* CsMgAgS2 (space group Cmme): HSEsol theoretical band gap 3.3 eV
* 1T-HfS2 (space group P-3m1): rev-vdW-DF2 volume 22 Å³/atom
* LuLiSTe (space group R-3m): DFT (r2SCAN) hole mass (harmonic mean over directions) 0.678 m_e
* CoAl2 intermetallic (space group Fm-3m): OFR2 formation energy -0.3 eV/atom
* Pb5S4Se (space group C2/m): DFT (r2SCAN) formation energy -0.7 eV/atom
* sodium dysprosium sulfide NaDyS2 (space group R-3m): DFT (PBEsol) density of states within about 0.2 eV of the Fermi level 1.471 states/eV per atom, mean Fermi velocity 0.460 10⁵ m/s, spin polarisation near the Fermi level -100 %, largest spin moment on one atom 4.821 μB
* aluminium orthophosphate (space group P21), (001)-plane biaxial strain: -1.2%: DFT (r2SCAN) lowest optical phonon at the zone centre (negative if imaginary) 48.02 cm⁻¹
* gallium aluminum arsenide Ga2Al3As5 (space group Cm), pressurized to 4 GPa: DFT (PBEsol) (remark: without LO-TO splitting) highest zone-center phonon frequency 384 cm-1
* alpha-PbO2-type germanium(IV) oxide, (001) biaxial strain, ε∥ = +1.5%, ε⊥ = 0: DFT (PBEsol) (remark: without LO-TO splitting) highest zone-center phonon frequency 745 cm-1; vs measured: unstrained GeO2 (rutile-type, P42/mnm): highest zone-centre phonon 873 cm⁻¹ (300 K, micro-Raman spectroscopy)
* lead tin oxide Pb3SnO (space group Pm-3m), fixed Ca3SnO cell: DFT (LDA) density of states within about 0.2 eV of the Fermi level 0.213 states/eV per atom
* barium titanium manganese selenide Ba2TiMnSe6 (space group P-3m1), (0001) biaxial strain, ε∥ = +2.25%, ε⊥ = 0: DFT (LDA) (remark: not the ground state) density of states within about 0.2 eV of the Fermi level 0.327 states/eV per atom, spin polarisation near the Fermi level -3.94 %, largest spin moment on one atom 2.710 μB
* platinum molybdenum telluride PtMoTe4 (space group P-6m2): rVV10 formation energy -0.1 eV/atom